Simulation summary

Compound	Symmetry	Method	Result	measured
MoMnFe4	F-43m, cubic	DFT-r2SCAN	reflectance (450 nm) 58 %; reflectance (550 nm) 61 %; reflectance (633 nm) 62 %; reflectance (650 nm) 61 %	-
ScRhSi	Pnma, orthorhombic	DFT-r2SCAN	wavelength (dip in reflectance) 610 nm; reflectance (dip in reflectance) 46 %	-
BaAg5	F-43m, cubic	DFT-r2SCAN	volume 21.9 Å³/atom	BaAg5 (P6/mmm): volume 21.94 Å³/atom (diffraction)
C8H7BrO2Ru	P-1, triclinic	r2SCAN with spin–orbit coupling	valence spin splitting 0.00 meV; valence spin splitting coefficient α 0.00 eV Å; conduction spin splitting 0.00 meV; conduction spin splitting coefficient α 0.00 eV Å	-